{"formula": "Al₂NiPt", "sg": "I4/mmm", "xc": "DFT-r2SCAN", "cell parameter a [Å]": 4.110, "length of lattice vector c [Å]": 12.53}
{"formula": "monoclinic hafnia", "xc": "MACE-MPA-0 (machine-learned potential)", "atomic volume [Å³ per atom]": 11.8, "expt.": "volume 11.53 Å³/atom (diffraction)"}
{"formula": "Al2NP", "sg": "R3m", "case": "(11-20) surface, 8.6 Å film", "xc": "DFT-PBEsol", "average nearest-neighbour interatomic distance [Å]": 1.988, "film thickness (nucleus to nucleus) [Å]": 8.001, "minimum distance between any two atoms [Å]": 1.819}
{"formula": "NaCr2S4", "sg": "P2/m", "xc": "DFT-PBE", "atomic volume [Å³ per atom]": 20.1}
{"formula": "ZnCd₂S₃", "sg": "I4̄m2", "xc": "HSEsol", "computed lowest direct band-gap energy E_dir [eV]": 2.196}
{"formula": "TaNb₂TiC₄", "sg": "P2/m", "case": "neutral point defect Ta_Nb (site 2 of 2), 32-atom supercell", "xc": "r2SCAN+rVV10", "density of electronic states g(E) within roughly 0.4 eV on either side of the Fermi level [states/eV per atom]": 0.318}
{"formula": "TiSi2O6", "sg": "C2", "xc": "DFT-PBE", "computed largest eigenvalue gap in the neighborhood of the Fermi level [eV]": 4.301, "computed HOMO-LUMO energy gap ΔE_HL [eV]": 4.301}
{"formula": "Ge₂InSbTe₅", "sg": "P3m1", "case": "point defect As_Te (site 3 of 5), 1 out of 20", "xc": "DFT (LDA)", "remark": "doubtful: it includes the strain energy of another functional's geometry", "substitutional energy [eV]": 0.48}